DFT results

ordered Mg0.25Cd0.75Se0.25Te0.75 [P3m1] | HSEsol | calculated smallest direct gap: 1.288 eV | median energy of the optical transitions: 5.228 eV
Mn2BeMgTe4 [Cm], +4.5% uniaxial deformation along [010], cell otherwise fixed | DFT-HSE06 | mean electron effective mass: 0.74 m_e
IrCo2 [I4/mcm] | MACE-MPA-0 (machine-learned potential) | lowest optical phonon at the zone centre (negative if imaginary): -77.70 cm⁻¹
Ti2Sb2TeSe [Imm2], at 1.5 GPa | DFT-r2SCAN | longest distance from Te to its first shell of neighbours: 2.964 Å | change in volume: -1.816 %
Ga2In4PtLa [P4/mmm], +3% (001) biaxial strain | PET-OMat-S (machine-learned potential) | volume: 24.2 Å³/atom
SiS2 [C2/m] | DFT-PBEsol | volume: 16.9 Å³/atom; vs expt.: SiS2 (I-42d): volume 21.34 Å³/atom (diffraction)
Pd9Fe2Hf [P4/mmm] | PET-OMat-S (machine-learned potential) (remark: without LO-TO splitting) | highest zone-center phonon frequency: 204 cm-1
Pb2PtLaSi [I4mm], uniaxial strain ε = +2.4% along [110] | PET-OMAD-S (machine-learned potential) | volume: 24.4 Å³/atom